Ru$_2$Ni$_2$Sr$_2$Si$_3$Ge [C2, No. 5], biaxially strained by -1.5% in the (001) plane | GGA-PBEsol (remark: without LO-TO splitting) | highest Γ-point phonon frequency: 416 1/cm
CuCo$_2$Nb$_3$ [P-3m1, No. 164], uniaxial strain ∥ [11-20]: -1% | r²SCAN | DOS within ~0.2 eV of E$_F$: 0.801 states/eV per atom | strain energy per atom: 0.892 meV atom⁻¹ | uniaxial stress (+ tensile, − compressive): -2.079 GPa
AlZn$_5$Ag$_2$ [I4/mmm, No. 139] | GGA-PBEsol | lowest optical phonon frequency at Γ (imaginary shown as negative): 72.82 1/cm | ab-plane electron-phonon resistivity at 300 K: 7.781 micro-ohm cm | c-axis ρ$_e$-ph at 300 K: 8.120 micro-ohm cm | electron-phonon coupling parameter: 0.488 | electronic mean free path at T = 300 K: 11.36 nm
Al$_2$Cu$_2$Se$_3$Te [C2, No. 5] | GGA-PBEsol (remark: doubtful) | average high-frequency dielectric constant: 8.958 | n$_{avg}$ (long-wavelength limit, mean over directions): 2.993
3R-tungsten disulfide [R3m, No. 160], biaxially strained by +4.5% in the (0001) plane | r2SCAN+D3(BJ) | mean atomic volume: 19.2 Å3/atom [experimental value: unstrained WS2 (R3m): volume = 17.74 Å³/atom (diffraction)]
ZrNb2Si2 [P4/mbm] | HSE | enthalpy of formation: -0.86 eV per atom
NbTa$_2$CN$_2$ [Ama2, No. 40] | SevenNet-l3i5 (machine-learned potential) (remark: without LO-TO splitting) | highest Γ-point phonon frequency: 718 1/cm
NbLiSe$_3$ [R3c, No. 161] | GGA-PBEsol | enthalpy of formation: -0.76 eV per atom
MoPd5 [Cmmm] | r²SCAN | K$_0$: 204 GPa
Ga$_2$Cu$_2$ScY [P-3m1, No. 164], under an applied pressure of 3 GPa | HSEsol | lowest optical phonon frequency at Γ (imaginary shown as negative): 96.20 1/cm
Pt2ZrS4Te2 [P3m1] | rVV10 (remark: without LO-TO splitting) | highest Γ-point phonon frequency: 303 1/cm
Al$_2$GaP$_3$ [I-4m2, No. 119], biaxially strained by +1% in the (001) plane | PET-MAD-S 1.6+D3(BJ) (machine-learned potential) | mean atomic volume: 20.3 Å3/atom
KScF$_4$ [P4/mmm, No. 123] | GGA-PBEsol (remark: doubtful) | electron effective mass: 3.31 m₀
Hf$_4$BN$_3$ [Pm-3m, No. 221] | HSE | mean atomic volume: 12.1 Å3/atom
silver aluminum telluride [P-4m2, No. 115] | GGA-PBEsol | orientationally averaged effective hole mass (harmonic average): 0.196 m₀ | modulus of rigidity (Hill average): 16.33 GPa | E$_{VRH}$: 44.21 GPa | stiffness matrix element C11: 77.41 GPa | stiffness matrix element C12: 29.47 GPa
TiF$_2$Cl$_2$ [P2/c, No. 13], under an applied pressure of 4.5 GPa | rVV10 | mean atomic volume: 16.7 Å3/atom